Calculated properties

Task: estimate the GGA-PBE result for orthorhombic nickel germanide.
Answer: lattice parameter a 5.397 Å, b lattice parameter 3.485 Å, lattice constant c 5.845 Å, volumetric mass density 7.935 g/cm³, ⟨dNN⟩ 2.355 Å and smallest interatomic separation 2.355 Å
Experimentally, it has a = 5.381, b = 3.428, c = 5.811 Å (on the paper's own axes).

Task: estimate the GGA-PBEsol result for the (11-20) surface plane of niobium subcarbide (space group P-3m1, trigonal) (6.3 Å film) (remark: doubtful: it includes the strain energy of another functional's geometry).
Answer: surface energy σ 3.39 J/m²

Q: What does PET-OMat-S (machine-learned potential) give for the (110) surface plane of Mn2GaAl (space group Pmmm, orthorhombic) (10.9 Å film)?
A: The surface energy σ is 1.41 J/m².

Q: What does GGA-PBEsol give for Sr2ZrMnO6 (space group P4/mmm, tetragonal)?
A: The magnetization M is 0.30 Bohr magnetons per atom.

Task: estimate the PET-OMat-S (machine-learned potential) result for Pt2Si3 (space group P6_3/mmc, hexagonal).
Answer: average volume per atom 16.3 A^3/atom

Q: What does MACE-MPA-0 (machine-learned potential) give for the (101) surface plane of Hf2Ge (space group I4/mcm, tetragonal) (10.3 Å film)?
A: The surface energy σ is 1.83 J/m².

Task: estimate the GGA-PBEsol result for a (0001) slab of antimony (about 15 Å thick, with As for the outermost Sb) (remark: doubtful).
Answer: WF 4.95 eV

Task: estimate the GGA-PBE result for a neutral Li interstitial defect in rock salt lead(II) telluride (space group Fm-3m, cubic) (32-atom cell, Te-rich) (remark: doubtful: it includes the strain energy of another functional's geometry).
Answer: defect formation energy -0.33 eV

Task: estimate the GGA-PBEsol result for HZO (space group Pc, monoclinic).
Answer: lattice parameter a 5.044 Å, b lattice parameter 5.022 Å, lattice constant c 5.228 Å, volumetric mass density 8.368 g/cm³, ⟨dNN⟩ 2.056 Å and lattice angle β of the conventional cell 90.15 deg

Q: What does GGA-PBE give for the (11-20) surface plane of In2AlP2As (space group P3m1, trigonal) (6.2 Å film)?
A: The ionization potential is 5.30 eV.

Task: estimate the GGA-PBE result for a neutral O vacancy (2-fold site) in InAlO3 (space group R32) (40-atom cell).
Answer: mean radial displacement of the defect's first coordination shell (positive outward) 0.285 Å and maximum atomic displacement in the host lattice 0.286 Å

Q: What does PET-OMat-S (machine-learned potential) give for Ta-site Mo (6-fold site) in Ti3Ta3Al2C4 (space group P-3m1, trigonal) (1 in 12)?
A: The ΔE_sub is 1.15 eV.

Task: estimate the SevenNet-l3i5 (machine-learned potential) result for a neutral missing Sc atom (site 1 of 2) in Sc3Al2N5 (space group R-3m, rhombohedral) (40-atom cell, from the pure elements).
Answer: defect formation energy 7.38 eV

Task: estimate the GGA-PBEsol result for YScTa2O8 (space group P1, triclinic).
Answer: E_f -3.29 eV/atom

Q: What does PET-OMat-S (machine-learned potential) give for a neutral missing Ge atom (6-fold site) in Pt4Ge3Si3 (space group P-6m2, hexagonal) (30-atom cell, from the pure elements)?
A: The defect formation energy is 1.23 eV.

Task: estimate the GW (G0W0 from PBE) result for Li2PNbS6 (space group R3).
Answer: theoretical VBM–CBM gap 1.79 eV

Task: estimate the HSE result for Ti-site Fe in BST50 (space group Pm, monoclinic) (1 in 8) (remark: doubtful).
Answer: theoretical largest energy gap near the Fermi level 2.402 eV
As measured, Ba0.5Sr0.5TiO3 (alloy, Pm-3m) has an optical gap of 3.2 eV (film, spin-coated at 8000 rpm on Si, annealed at 850 C, Tauc plot from reflectance).

Task: estimate the GGA-PBE result for InAlN2 (space group Cm).
Answer: theoretical VBM–CBM gap 1.20 eV
Experiment gives Al0.5In0.5N (alloy, wurtzite, P63mc) an optical gap of 2.56 eV (film, sputtered on sapphire, degenerate n-type 10^20-10^21 cm-3, Burstein-Moss shifted).

Task: estimate the HSE06@PBE result for SnGeSTe (space group R3m, rhombohedral).
Answer: theoretical smallest valence-to-conduction band gap at the same k-point 0.272 eV

Q: What does GGA-PBE give for a two-dimensional crystal of lead sulphide?
A: The CBM effective mass is 8.03 m₀.

Task: estimate the PBE+D3 result for the (100) surface plane of MgHg2Te3 (space group I-4m2, tetragonal) (6.9 Å film).
Answer: ionization potential 5.08 eV

Task: estimate the GGA-PBE result for the (110) surface plane of α-potassium tetrahydroborate (space group F-43m, cubic) (9.4 Å film) (remark: doubtful).
Answer: slab thickness d between the centres of the outermost atoms 8.982 Å

Q: What does GGA-PBE give for Y3Se2S (space group Immm, orthorhombic) (remark: doubtful: it includes the strain energy of another functional's geometry)?
A: The E_f is -1.91 eV/atom.

Task: estimate the GGA-PBE result for the (10-11) surface plane of Fe2Ni (space group P-3m1, trigonal) (4.0 Å film).
Answer: magnetization M 2.11 Bohr magnetons per atom